First-principles data

Within vdW-DF3-opt2, NbSiW (Fmmm, #69) is found to have a density of states within about 0.2 eV of the Fermi level of 0.793 states/eV per atom.
Within GGA-PBEsol, AuCuIrTi (Pmmm, #47) (at the lattice parameters of TiIrRhCu) is found to have an electron-phonon coupling constant λ of 0.282 and an electrons' mean free path at 300 K of 6.342 nm.
Within HSE, Cd3Cu (Pmm2, #25) is found to have a density of states within about 0.2 eV of the Fermi level of 0.207 states/eV per atom, a mean Fermi velocity of 14.21 10⁵ m/s, a shear modulus (Hill average) of 29.55 GPa, a Young's modulus (Hill average) of 77.23 GPa, a Poisson's ratio (Hill average) of 0.307 and a longitudinal speed of sound in a polycrystal of 3.479 km/s.
Within r²SCAN+rVV10+SOC, AgBa2Cu (R3m, #160) is found to have a density of states within about 0.2 eV of the Fermi level of 0.685 states/eV per atom and a mean Fermi velocity of 3.624 10⁵ m/s.
tetragonal PtS (uniaxially strained by -1.5% along [100]) was studied in BEEF-vdW, where its lowest optical phonon at the zone centre (negative if imaginary) equals 100.4 cm⁻¹.
Within PET-OMat-S (machine-learned potential), CaGePd3 (P4mm, #99) is found to have a bulk modulus of 93 GPa.
Pt3V2Zn (P4/mmm, #123) (uniaxially strained by +1.5% along [001]) was studied in r²SCAN+SOC, where its density of states within about 0.2 eV of the Fermi level equals 0.566 states/eV per atom, its energy relative to the unstrained cell equals 2.494 meV/atom and its uniaxial stress, positive in tension equals 3.761 GPa.
Within RPA@r²SCAN, CMgTi2 (R3m, #160) is found to have a formation energy of -0.47 eV per atom.
Within r²SCAN, antifluorite K2O (Fm-3m, #225) is found to have a volume of 21.6 Å³ per atom. Experimentally, K2O (Fm-3m) has a volume of 22.22 Å³/atom (diffraction).
Within r²SCAN, GeK4P4Si (I222, #23) (uniaxially strained by -2% along [001]) is found to have a volume of 27.5 Å³ per atom.
Within r²SCAN+D3(BJ), 1T-HfSe2 (P-3m1) (at 6 GPa) is found to have a volume of 22.2 Å³ per atom.
Pb3SnO6 (R-3) (at 3 GPa) was studied in DFT-LDA, where its volume equals 13.5 Å³ per atom.
alpha-BW was studied in r²SCAN, where its volume equals 10.3 Å³ per atom. Experiment gives it a volume of 10.27 Å³/atom (diffraction).
CoSiTa4 (I422, #97) (uniaxially strained by -1.6% along [110]) was studied in r²SCAN+rVV10, where its volume equals 15.5 Å³ per atom.
Within r²SCAN, BrCl4Cs2OTa (I4mm, #107) is found to have a lattice constant a of 7.241 Å, a lattice constant c of 10.89 Å, a density of 3.980 g/cm³ and a mean distance to the nearest neighbour of 2.577 Å.
Within r²SCAN, TaNbMoNi (F-43m) (on the lattice of TaNbMoRh) is found to have a mean distance to the nearest neighbour of 2.764 Å and a mean distance from the Ni site to its 8 nearest neighbours of 2.764 Å.
Within HSE, Pd5VZn (P4/mmm, #123) (remark: without LO-TO splitting) is found to have a highest zone-center phonon frequency of 253 cm⁻¹.
HfNV2 (P4/nmm, #129) (at the lattice parameters of TiV2N) was studied in rSCAN, where its density of states within about 0.2 eV of the Fermi level equals 0.849 states/eV per atom.
TaCu3 (I4/mmm) (on the lattice of TaNi3) was studied in GGA-PBEsol (remark: without LO-TO splitting), where its highest zone-center phonon frequency equals 269 cm⁻¹.
Within BEEF-vdW, F6LiRbZn (P312, #149) (uniaxially strained by +0.75% along [0001]) is found to have a volume of 16.8 Å³ per atom.
Within DFT-LDA, Ge3InGaTe6 (R3m) is found to have a formation energy of -0.15 eV per atom.
Within r²SCAN+D3(BJ), K2LaO4Y (P2/m, #10) is found to have a static dielectric constant of 15.4.
Within GGA-PBEsol, Pb3Sn2CdTe6 (C2/m) is found to have a bulk modulus of 47 GPa.
Within r²SCAN+D3(BJ), Cu2O3Si (Cmc2_1, #36) (+0.8% equibiaxial strain in (100)) is found to have a volume of 12.4 Å³ per atom.